How well do first-principles methods describe cubic SnP2O7 (Pa-3)?

Volume: calculated: r²SCAN 14.16 Å³/atom | expt.: 14.04 Å³/atom (diffraction)